Task: estimate the MACE-MPA-0 (machine-learned potential) result for Ir₂PtCuAl₈ (space group C222) (-1.2% uniaxial deformation along [001]).
Answer: cell volume per atom 15.7 Å³/atom

Task: estimate the rev-vdW-DF2 result for WMoTe₄ (space group P6̄m2) (biaxially strained by +0.8% in the (0001) plane).
Answer: cell volume per atom 26.0 Å³/atom

Task: estimate the DFT (PBEsol) result for Ga₇Te₁₀ (space group R32) (+2.4% uniaxial deformation along [11̄00]).
Answer: cell volume per atom 31.1 Å³/atom
In the lab, unstrained Ga7Te10 (R32) shows a volume of 31.10 Å³/atom (diffraction).

Q: What does MACE-MPA-0 (machine-learned potential) give for Co₃Pd₂ (space group C2/m)?
A: The cell volume per atom is 13.0 Å³/atom.

Q: What does DFT (PBE) give for CdHg₄SSe₄ (space group Imm2)?
A: The cell volume per atom is 29.8 Å³/atom.

Task: estimate the DFT-LDA result for SnZnS₂ (space group R3̄m) (+2% uniaxial deformation along [0001]).
Answer: cell volume per atom 23.5 Å³/atom

Task: estimate the PET-OMat-S (machine-learned potential) result for MoCo₂B₄ (space group Immm) (-2% uniaxial deformation along [001]).
Answer: cell volume per atom 8.2 Å³/atom
As measured, unstrained MoCo2B4 (Immm) has a volume of 8.34 Å³/atom (diffraction).

Task: estimate the DFT (PBEsol) result for HfIn₃N₄ (space group Pm3̄m).
Answer: cell volume per atom 12.6 Å³/atom